Crystal & Space group & System & Method & Remark & Result & expt. \\
\hline
KCuSe & P-6m2 & - & PBEsol & - & energy of formation -0.66 eV per atom & - \\
GaAlS2Se & Cm & - & r2SCAN & - & shortest distance from Ga to its first shell of neighbours 2.209 Å; longest distance from Ga to its first shell of neighbours 2.426 Å & - \\
D022 Pd$_{3}$Nb & I4/mmm, no. 139 & - & optB86b-vdW & - & volume 15.3 Å³ per atom & volume 15.01 Å³/atom (diffraction) \\
MgRbSbI$_{6}$ & P312, no. 149 & at a pressure of 8 GPa & vdW-DF-C09 & without LO-TO splitting & top optical phonon 312 cm⁻¹ & - \\